formula & space group & case & functional & computed band gap [eV] & observed \\
\hline
GeS & P21/m, #11 & - & HSE06 hybrid DFT & 1.08 & GeS (orthorhombic layered alpha-GeS, Pnma): band gap = 1.69 eV (0 K, optical absorption) \\
D019 Co3W & P63/mmc, #194 & - & HSE06 hybrid DFT & 0.00 & - \\
half-Heusler LuNiSb & - & - & HISS & 0.36 & - \\
CsLuO2 & P63/mmc, #194 & - & WC & 2.45 & - \\
BiSc3SeTe5 & Cm, #8 & biaxial ε∥ = +1%, (100) plane & M05-2X & 3.49 & - \\
AgInPdPt & Pmmm, #47 & - & PBEsol+DMFT & 0.00 & - \\
MgPb2SnTe3S & Pm & - & HSE06 hybrid DFT & 0.54 & - \\
AuRuSnTi & I-4m2, #119 & - & DFT-LDA & 0.00 & - \\
GeSi3C3Sn & Pmm2 & - & HLE17 & 0.00 & - \\
rhombohedral Al4C3 & - & - & CAM-B3LYP & 5.46 & band gap = 3.0 eV (approximate value) \\
B3 AlAs & - & biaxial ε∥ = +0.75%, (110) plane & GW (G0W0 from HSE06) & 2.29 & unstrained AlAs (F-43m): band gap = 2.16 eV (298 K) \\
BeS3Zn2 & Imm2, #44 & under 6 GPa pressure & HSE06 hybrid DFT & 4.01 & - \\